Calculated properties

formula; symmetry; functional; average volume per atom [Å^3/atom]; measured
MnK₄OF₄; R3m; r2SCAN; 17.2; -
Al₂EuCeO₆; Fm3̄m; PBE; 10.7; -
ordered Rb₁.₅K₀.₅O; R3m; HSE06; 24.9; -
CoMn₃Si; Cmcm; r²SCAN+rVV10; 12.2; -
VNaCs₂O₄; P2₁/m; PBE; 20.3; volume = 20.14 Å³/atom (diffraction)
AuBeKS₂; Cmme; HSEsol; 21.8; -
vacancy-ordered double perovskite PdRb₂I₆; -; PBE; 42.0; volume = 38.87 Å³/atom (diffraction)
Ta₄NiTe₄; Ibam; r²SCAN+rVV10; 25.9; -
AsCl₅; Cmm2; r²SCAN+D4; 30.3; -
Ni₄MgSr₃Na₈F₂₄; P1; r2SCAN; 12.6; -
Co₃Fe; Pm3̄m; r2SCAN; 11.1; -
CuLuPbS₃; R3m; r²SCAN+rVV10; 21.6; -